Calculated properties

Within rev-vdW-DF2+SOC, tetragonal Mn3CoSn4 in P4/mmm, no. 123 is found to have a density of states N(E) averaged over approximately EF ± 0.2 eV of 0.691 states/eV per atom, a maximum spin magnetic moment on a single atom of 3.101 Bohr magnetons and a maximum absolute site-resolved orbital moment m_orb of 0.047 Bohr magnetons. Within r2SCAN, orthorhombic Ru2PdNi3GeSi2 in Amm2, no. 38 (ordered, space group Amm2, 33% unlike pairs) is found to have a volume per atom of 12 Å³ per atom. tetragonal Rh8Co in I4/mmm, no. 139 was studied in PBEsol, where its calculated band gap Eg equals 0.0 eV. Within r2SCAN, ZrHf2SiC4 in R3m is found to have a density of states N(E) averaged over approximately EF ± 0.2 eV of 0.127 states/eV per atom. trigonal Cs2MoI3Br3 in P-3m1, no. 164 (under biaxial strain of +1% in the (0001) plane) was studied in HSEsol, where its magnetization M equals 0.2 Bohr magnetons per atom. cubic NbMo in Pm-3m, no. 221 was studied in PBEsol+SOC, where its calculated band gap Eg equals 0.0 eV. trigonal Ti3MoIr2 in P-3m1, no. 164 was studied in MACE-MPA-0 (machine-learned potential) (remark: without LO-TO splitting), where its top zone-centre optical mode equals 259 1/cm. tetragonal Ge2Si in I4/mmm, no. 139 was studied in HSEsol, where its calculated band gap Eg equals 0.0 eV. cubic In2CuSn in Fm-3m, no. 225 (at 4 GPa) was studied in PET-OMat-S (machine-learned potential), where its volume per atom equals 22 Å³ per atom. CoCu3Al4 in Cmmm was studied in vdW-DF2, where its density of states N(E) averaged over approximately EF ± 0.2 eV equals 0.276 states/eV per atom. Within N12, hexagonal RbPbBi in P6_3mc, no. 186 ((11-20) in-plane biaxial strain of +3%, no out-of-plane cell relaxation) is found to have an E_strained − E_unstrained of 7.585 meV per atom and a mean in-plane normal stress in the tension-positive convention of 0.908 GPa. orthorhombic HfTaZr in Imma, no. 74 was studied in PET-MAD-S 1.6 (machine-learned potential) (remark: without LO-TO splitting), where its top zone-centre optical mode equals 237 1/cm. Within HSE06, tetragonal Cu2ZnGaTe4 in I-4, no. 82 (under uniaxial strain of +1% in the [100] direction, other dimensions fixed) is found to have a density of states N(E) averaged over approximately EF ± 0.2 eV of 0.414 states/eV per atom, an E_strained − E_unstrained of 0.637 meV per atom and a longitudinal stress in uniaxial tension (+) or compression (−) of 0.763 GPa. NpGa3 in P4/mmm (+2.25% uniaxial strain along [110]) was studied in PBEsol (remark: not the ground state), where its cell length a equals 4.223 Å, its c lattice constant equals 4.184 Å, its mass density equals 9.934 g/cc, its mean NN distance equals 2.948 Å, its shortest bond length from Np to its first coordination sphere equals 2.948 Å and its maximum first-shell bond length around neptunium equals 3.023 Å. Within PBEsol+DMFT, rhombohedral TiVN2 in R-3m, no. 166 (+2.4% strain applied along the [11-20] axis) is found to have a calculated band gap Eg of 0.0 eV. Within r2SCAN, trigonal Li3AgLu4Te8 in P-3m1, no. 164 is found to have a cell length a of 8.528 Å, a c lattice constant of 7.067 Å, a mass density of 6.900 g/cc and a mean NN distance of 3.026 Å. Within PBEsol, trigonal Nb2Mo2CN3 in P3m1, no. 156 (at 3 GPa) is found to have a calculated band gap Eg of 0.0 eV. Within PBEsol, GdCu2O4 in I41/a is found to have a volume per atom of 11 Å³ per atom. Within PBEsol, trigonal Mg2Ti4CN in P-3m1, no. 164 (-3% strain applied along the [0001] axis) is found to have a volume per atom of 14 Å³ per atom. trigonal NaLiSc2S4 in P3m1, no. 156 (under biaxial strain of -3% in the (0001) plane) was studied in r2SCAN, where its CBM effective mass equals 0.75 m_0. Ba2BiBr in R-3m was studied in PET-OMat-S (machine-learned potential), where its volume per atom equals 45 Å³ per atom. Ni3Sn in Fm-3m (at 16 GPa) was studied in PBEsol, where its volume per atom equals 12 Å³ per atom. In the lab, Ni3Sn (Fm-3m) at ambient pressure shows a volume of 13.37 Å³/atom (diffraction). rhombohedral Hg3ZnSTe3 in R3m, no. 160 was studied in Stillinger-Weber (force field), where its volume per atom equals 30 Å³ per atom. Within PBEsol, Cs3K2AuAs2 in R-3m (remark: doubtful) is found to have a hole conductivity effective mass (directional harmonic mean) of 1.050 m_0. Within PBEsol, tetragonal Zr4RhCo in I422, no. 97 is found to have a calculated band gap Eg of 0.0 eV. Within r2SCAN+D4, rhombohedral CB4Cl6O in R3m, no. 160 (at 0.5 GPa) is found to have a volume per atom of 20 Å³ per atom. In experiments on CB4Cl6O (R3m) at ambient pressure, the volume is 22.69 Å³/atom (292 K, diffraction). triclinic C6Al2Cl10N2Te4 in P-1, no. 2 was studied in r2SCAN+rVV10, where its volume per atom equals 25 Å³ per atom. Y2C3N6 in C2/m was studied in r2SCAN, where its cell length a equals 14.29 Å, its lattice parameter b equals 3.775 Å, its c lattice constant equals 5.224 Å, its mass density equals 3.529 g/cc, its mean NN distance equals 1.426 Å and its cell angle beta (conventional cell) equals 95.91 °. monoclinic ordered Hf0.25Zr0.75Si2 in Cm, no. 8 (Cm ordering) was studied in HSE12, where its calculated band gap Eg equals 0.0 eV. Within r2SCAN, trigonal Ge3Pb8C in P3m1, no. 156 is found to have a volume per atom of 33 Å³ per atom. monoclinic PbGe5 in P2_1/m, no. 11 was studied in MACE-MPA-0 (machine-learned potential), where its lowest optical phonon frequency at Γ (imaginary shown as negative) equals 37.18 1/cm. Within MACE-MPA-0 (machine-learned potential), cubic Cs2NaIrO6 in Fm-3m, no. 225 (remark: without LO-TO splitting) is found to have a top zone-centre optical mode of 720 1/cm.